Au5Ge (P-1, triclinic) by HSE => volume 17.7 Å³/atom
Ba3SrMg2As4 (Cm, monoclinic) by LDA => energy of mixing from Ba2MgAs2 and Sr2MgAs2 in the Cmc21 structure -6.716 meV/atom
NiZnF4 (I-4, tetragonal) by HSE (remark: doubtful: it includes the strain energy of another functional's geometry) => formation energy -2.08 eV/atom
ScAsSe3 (P21/m) by GGA-PBEsol => transverse speed of sound in a polycrystal 2.071 km/s, elastic Debye temperature 238.3 K
Cd4Zn3S5Te2 (R3m, rhombohedral), under biaxial strain of +0.5% in the (0001) plane by r²SCAN+rVV10 => volume 25.1 Å³/atom
α-Bi2SeO5 (Aem2), +1.6% biaxial strain in the (100) plane by r²SCAN+D3(BJ) => calculated band gap 3.28 eV
Rh3Cu6In2Sn (C2/m) by HISS => density of states within about 0.4 eV of the Fermi level 0.236 states/eV per atom, energy of mixing from RhCu2In and RhCu2Sn in the P4/mmm structure -9.092 meV/atom
RhTeS2 (C2/m), +2.4% biaxial strain in the (001) plane, other dimensions held by r²SCAN (remark: without LO-TO splitting) => highest zone-center phonon frequency 342 cm-1
rhombohedral Bi2Te3, [11-20] axis strained uniaxially by -1.5% by SevenNet-l3i5+D3(BJ) (machine-learned potential) => volume 33.4 Å³/atom; vs measured: unstrained Bi2Te3 (R-3m): volume = 33.95 Å³/atom (diffraction)
PdNi2Cd3 (P4/mmm, tetragonal) by vdW-DF3-opt1 => density of states within about 0.4 eV of the Fermi level 0.437 states/eV per atom
CsMgAs (P4/nmm, tetragonal) by optB88-vdW => mean electron effective mass 0.40 m_e
CdSe (P3_121, trigonal) by LDA => calculated band gap 0.28 eV; vs measured: CdSe (hexagonal, P63mc): band gap = 1.8 eV
hexagonal GaN, [11-20] axis strained uniaxially by +2.4% by SCAN => volume 11.5 Å³/atom; vs measured: unstrained GaN (P63mc): volume = 11.52 Å³/atom (diffraction)
HfIr2Ga (I4/mmm, tetragonal) by GGA-PBEsol => phonon-limited resistivity at 300 K 9.3 μΩ cm
IrSn (Cmcm, orthorhombic) by HSE => density of states within about 0.4 eV of the Fermi level 0.308 states/eV per atom
Y6SbAs3Se2 (C2, monoclinic) by PET-OMat-S (machine-learned potential) => transverse speed of sound in a polycrystal 2.796 km/s, elastic Debye temperature 314.2 K
GeSi3 (P-4m2, tetragonal), at 1.5 GPa by PET-MAD-S 1.6 (machine-learned potential) => volume 20.4 Å³/atom
Ta5Zn (P-62m, hexagonal) by r²SCAN (remark: without LO-TO splitting) => highest zone-center phonon frequency 184 cm-1
LaZn2GaAl (Imm2, orthorhombic) by GGA-PBEsol => longitudinal speed of sound in a polycrystal 4.877 km/s, transverse speed of sound in a polycrystal 2.849 km/s, elastic Debye temperature 351.8 K
WAs2 (C2/m, monoclinic), under biaxial strain of -0.5% in the (001) plane by CHGNet 0.3.0 (machine-learned potential) => lowest optical phonon at the zone centre (negative if imaginary) 72.37 cm⁻¹
Ge4S3Se (P4/mmm, tetragonal) by r²SCANh => calculated smallest direct gap 0.189 eV
LaFeGe (I4_1md, tetragonal) by PET-OMat-S (machine-learned potential) (remark: not the ground state) => elastic constant C44 33.52 GPa, Poisson's ratio (Hill average) 0.248, longitudinal speed of sound in a polycrystal 3.675 km/s, transverse speed of sound in a polycrystal 2.127 km/s, elastic Debye temperature 250.7 K
GaAl2BSb4 (Pmm2, orthorhombic) by r²SCAN => lowest optical phonon at the zone centre (negative if imaginary) 55.39 cm⁻¹, mean lattice thermal conductivity at 300 K 27.68 W/(m K), mean lattice thermal conductivity at 300 K with a single isotope of each element 28.45 W/(m K)
CrMo2Co6Zn3 (Cmmm, orthorhombic), in the unit cell of CrMo2Ir6Zn3 by r²SCAN => mean distance to the nearest neighbour 2.584 Å, mean distance from the Co site to its 12 nearest neighbours 2.708 Å
Sc3Cu2Al (P4/mmm, tetragonal), in the unit cell of Ti3Cu2Al by LDA => density of states within about 0.2 eV of the Fermi level 0.911 states/eV per atom
LiLa2NbO6 (P2_1/c, monoclinic), under biaxial strain of +1% in the (001) plane by r²SCAN => volume 13.0 Å³/atom
Mg2Pb3S3Se2 (R-3m, rhombohedral), under biaxial strain of +2% in the (10-10) plane by r²SCAN+rVV10+SOC => calculated smallest direct gap 0.919 eV
K3WO3F3 (R3, rhombohedral) by r²SCAN+D3(BJ) (remark: without LO-TO splitting) => highest zone-center phonon frequency 927 cm-1
BaCu3O4 (Cmmm), +4.5% uniaxial strain along [001], other dimensions held by GGA-PBEsol => calculated band gap 0.00 eV
A15 Nb3Si (Pm-3n) by AM05 => formation energy -0.45 eV/atom
KTiO3 (C2/m, monoclinic) by r²SCAN => lowest optical phonon at the zone centre (negative if imaginary) -56.49 cm⁻¹, mean electronic relative permittivity 4.690, long-wavelength refractive index (mean over directions) 2.166
Sc3Cu4Si2 (P-62m, hexagonal), in the unit cell of Sc3Zn4Si2 by r²SCAN+SOC => density of states within about 0.2 eV of the Fermi level 0.557 states/eV per atom